Simulation summary

Formula  Space group  System  Functional  Remark  Result  observed
Na₄HgP₂  R3̄m  neutral Na vacancy (10-fold site), 28-atom supercell, referenced to the pure elements  r2SCAN meta-GGA  -  defect formation energy 1.99 eV  -
Li₄GeSiS₆  Cm  neutral Li vacancy (site 1 of 2), 36-atom supercell, referenced to the pure elements  DFT (PBE)  -  defect formation energy 3.65 eV  -
Pb₂ClI₃  P3m1  neutral H at an interstitial site, 36-atom supercell, referenced to the pure elements  PET-OMat-S+D3(BJ) (machine-learned potential)  -  defect formation energy 1.45 eV  -
Mo  Im3̄m  -  DFT (PBE)  -  density of states within about 0.4 eV of the Fermi level 0.643 states/eV per atom  -
Ti₄NbAl₂C₃  R3m  -  r2SCAN meta-GGA  doubtful: it includes the strain energy of another functional's geometry  energy of formation -0.82 eV per atom  -
AlGaMgO₄  R3m  neutral O vacancy (next to 3 Ga), 28-atom supercell, referenced to the pure elements  SevenNet-l3i5 (machine-learned potential)  -  defect formation energy 3.48 eV  -
HfTi₂Si₃C₆  P31m  neutral Si vacancy, 36-atom supercell, referenced to the pure elements  DFT (PBEsol)  doubtful: it includes the strain energy of another functional's geometry  defect formation energy 7.26 eV  -
RuRh₂CoAl₄(110)  P4mm  8.3 Å thick film  r2SCAN meta-GGA  doubtful: it includes the strain energy of another functional's geometry  surface energy 2.30 J/m²  -
W₄SSe₇  P3m1  In on the W site (site 1 of 4), site fraction 1/12  PBE+D3(BJ)  -  substitution energy 4.05 eV  -
NaBr  R3̄m  neutral Na self-interstitial, biaxial ε∥ = +1.5% on (111), 32 atoms/cell  PBE+D3(BJ)  -  theoretical widest gap near the Fermi level 3.871 eV; theoretical gap between filled and empty levels 0.000 eV  undoped NaBr (Fm-3m): band gap 7.1 eV
wurtzite InSb(112̄0)  P6₃mc  9.2 Å thick film  r²SCAN+D3(BJ)  -  electron affinity 3.71 eV  InSb (F-43m): electron affinity 4.59 eV
GeTe  -  thin (100)-oriented layer, t ≈ 12 Å, outermost Ge atoms replaced with Sn  r²SCAN+rVV10  doubtful  work function 3.56 eV  -
MgTiB₄  Immm  -  DFT (PBE)  -  energy of mixing from MgB2 and TiB2 in the P6/mmm structure 73.40 meV/atom; Poisson's ratio (Hill average) 0.145; longitudinal speed of sound in a polycrystal 11.17 km/s; transverse speed of sound in a polycrystal 7.197 km/s; elastic Debye temperature 1130 K  -
KRbSn₂O₃  R3̄m  -  MACE-MPA-0 (machine-learned potential)  -  energy of formation -1.56 eV per atom  -
NiAl  P2₁3  -  DFT (PBE)  -  volume 12.4 Å³ per atom  NiAl (Pm-3m): volume 11.96 Å³/atom (diffraction)
TiS  P-6m2  (11-20) surface, 9.8 Å film  DFT (PBE)  -  surface energy 1.65 J/m²  -
La₂Pd₅Au₅  P3̄m1  neutral Au vacancy (8-fold site), supercell of 36 atoms  DFT (PBE)  -  density of states within about 0.4 eV of the Fermi level 0.447 states/eV per atom  -
TiMoSi₂  P2₁/m  -  PET-OMat-S (machine-learned potential)  doubtful: it relaxed to a cell whose proportions differ from the given one's by over 8%  shear modulus (Hill average) 91.42 GPa; Young's modulus (Hill average) 234.0 GPa; Poisson's ratio (Hill average) 0.280; longitudinal speed of sound in a polycrystal 7.220 km/s; transverse speed of sound in a polycrystal 3.993 km/s; elastic Debye temperature 543.4 K  -
Cu5Ag3  I4/mmm  -  EAM (force field)  -  shear modulus (Hill average) 48.69 GPa; Young's modulus (Hill average) 131.2 GPa; highest zone-centre vibration of the computed cell 266.4 cm⁻¹; Poisson's ratio (Hill average) 0.347; longitudinal speed of sound in a polycrystal 4.676 km/s; transverse speed of sound in a polycrystal 2.264 km/s  -
wurtzite AlN  P6₃mc  neutral Al self-interstitial, supercell of 48 atoms  r²SCAN+D4  -  net spin moment of the cell 1 μB; largest spin moment on one atom 0.046 μB  -
o-HfO₂(100)  Pca2₁  10.5 Å thick film  PW91  doubtful: the cells may differ in a second way, such as a distortion that only some of them made, so their differences needn't come from the stated change  theoretical band gap 4.07 eV  bulk HfO2 (phase not stated): band gap 5.8 eV (approximate)
MgCdZn₃S₅(112̄0)  R3m  7.8 Å thick film  revPBE+D3(BJ)  -  ionization potential 5.95 eV  -
InAl₄Sb₅(112̄0)  R3m  6.7 Å thick film  DFT (PBE)  -  mean distance to the nearest neighbour 2.706 Å; distance between the film's outermost nuclei 5.313 Å; shortest distance between two atoms 2.671 Å  -
BaAu₅  P6/mmm  -  DFT (PBEsol)  -  density of states within about 0.4 eV of the Fermi level 0.401 states/eV per atom  -